First-principles data

* rhombohedral ordered Ge1.5Si1.5N4 (R3, No. 146), neutral Ge vacancy (V_{Ge}), calculated in a cell of 28 atoms: DFT (PBE) total spin moment per cell 4 μB, largest local magnetic moment (spin contribution) 0.268 μB
* orthorhombic ordered TiSi0.5Ge0.5 (100) (Pmn2_1, No. 31), 3.7 Å thick film: DFT (r2SCAN) surface energy σ 1.77 J m⁻²
* InGaSb2 (Cm), (010) surface, 11.4 Å film: PBE+D4 (remark: doubtful) average DOS within approximately ±0.2 eV of the Fermi level 0.423 states/eV per atom
* Li2PNO2 (Cmc21), C substituting for N, 25% C: DFT (r2SCAN) total spin moment per cell 1 μB, largest local magnetic moment (spin contribution) 0.373 μB
* Ge2SiC (P3m1), neutral Si interstitial, 36-atom cell: DFT (r2SCAN) average DOS within approximately ±0.4 eV of the Fermi level 0.175 states/eV per atom
* hexagonal zirconium oxide Zr3O (P6_322, No. 182): WC average DOS within approximately ±0.4 eV of the Fermi level 0.686 states/eV per atom
* orthorhombic ordered Ge0.5Si0.5O2 (100) (Cmmm, No. 65), 9.1 Å thick film: DFT (r2SCAN) surface energy σ 1.48 J m⁻²
* orthorhombic ordered NiGe0.5Si0.5 (Pmm2, No. 25): DFT (PBE) bulk modulus K 151 GPa
* ZrO2 (P42/nmc), (100) surface, 5.4 Å film: DFT (PBEsol) E_vac − E_CBM 2.32 eV [experimental value: ZrO2 (phase not stated): electron affinity 2.07 eV]
* orthorhombic Fe3Co2Ni intermetallic (Cmmm, No. 65): DFT (PBE) total magnetic moment per atom 2.05 μB per atom
* Ga2NP (R3m), O substituting for N, 1 in 7: DFT (PBEsol) cell parameter a 3.590 Å, unit-cell parameter c 17.33 Å, relative change in volume per atom 2.564 %
* ordered Sn0.5Ge0.5S, two-dimensional (2D) nanosheet: revPBE enthalpy of mixing from the two-dimensional end members GeS and SnS of the same structure type 1.737 meV per atom
* rhombohedral ordered Mg0.5Zn0.5O (10-10) (R-3m, No. 166), 3.5 Å thick film: DFT (PBE) E_vac − E_CBM 4.10 eV
* trigonal ordered W0.5Mo0.5N (11-20) (P3m1, No. 156), 8.7 Å thick film: PW91 average DOS within approximately ±0.2 eV of the Fermi level 0.564 states/eV per atom
* trigonal In2GaAsSb2 (P3m1, No. 156): DFT (PBEsol) (remark: doubtful) G_H 20.56 GPa, isotropic Young's modulus in the Voigt–Reuss–Hill (VRH) scheme 54.10 GPa, c11 75.53 GPa, c12 40.21 GPa, c13 28.77 GPa, c33 93.43 GPa
* CdSe (Fm-3m): DFT (LDA) cell volume per atom 21.5 Å³ per atom [experimental value: CdSe (P63mc): volume 28.05 Å³/atom (diffraction)]
* trigonal ordered WS1.75Te0.25 (P3m1, No. 156), Mo-for-W substitution (Mo_{W}) (site 4 of 4), 1 out of 12: PET-OMat-S+D3(BJ) (machine-learned potential) substitutional energy -0.17 eV
* orthorhombic nickel silicide NiSi (010) (Pmmn, No. 59), 6.5 Å thick film: vdW-DF2 (remark: doubtful: it includes the strain energy of another functional's geometry) surface energy σ 1.12 J m⁻²
* PbSn3O8 (Cmmm): DFT (PBEsol) cell volume per atom 12.7 Å³ per atom
* MnP-type CrP (Pnma), (001) surface, 8.8 Å film: PET-OMAD-S (machine-learned potential) surface energy σ 2.49 J m⁻²
* orthorhombic hafnium palladium silicide HfPdSi (010) (Pnma, No. 62), 7.7 Å thick film: DFT (LDA) (remark: doubtful: it includes the strain energy of another functional's geometry) surface energy σ 2.66 J m⁻²
* GeSb2Se2Te2 (R3m), sheet, 2 layers: rev-vdW-DF2 (remark: doubtful: the gap is so narrow that the bands may be crossed or inverted) calculated band gap 0.02 eV
* SnSSe (P21/m), sheet, 2 layers: DFT (LDA) IP 6.23 eV
* monoclinic Ti3CN2 (100) (C2/m, No. 12), 13.5 Å thick film: DFT (PBEsol) average DOS within approximately ±0.2 eV of the Fermi level 0.344 states/eV per atom
* trigonal InAl2BP4 (11-20) (P3m1, No. 156), 3.8 Å thick film: DFT (r2SCAN) surface energy σ 0.42 J m⁻²
* paraelectric SbSI, neutral Sb vacancy (V_{Sb}), 24-site supercell, all Δμ = 0 relative to the elemental phases: r2SCAN+rVV10 (remark: doubtful: it includes the strain energy of another functional's geometry) formation energy 2.75 eV
* monoclinic ordered MgSi0.5Ge0.5N2 (Pc, No. 7): DFT (PBEsol) hole effective mass m_h* harmonically averaged over directions 1.652 m_0, MgGeN2–MgSiN2 mixing energy (Pna21 endmembers as reference) 2.583 meV per atom
* cubic protactinium antimonide Pa3Sb4 (I-43d, No. 220): DFT (r2SCAN) E_f -0.62 eV per atom
* NbMoS2Se2 (P-6m2), neutral S vacancy, 24-atom cell, from the pure elements: r2SCAN+D3(BJ) formation energy 2.75 eV
* MgO, (001) film, about 8 Å thick, with Ni for the outermost Mg: DFT (r2SCAN) calculated band gap 0.70 eV
* GeSb2Se4, neutral Se vacancy (V_{Se}) (site 3 of 4) in a sheet, 28-site supercell, all Δμ = 0 relative to the elemental phases: DFT (LDA) (remark: doubtful: it includes the strain energy of another functional's geometry) formation energy 1.71 eV
* B2 KBr, Cl-for-Br substitution (Cl_{Br}), 1 out of 16: MACE-MPA-0+D3(BJ) (machine-learned potential) substitutional energy -0.28 eV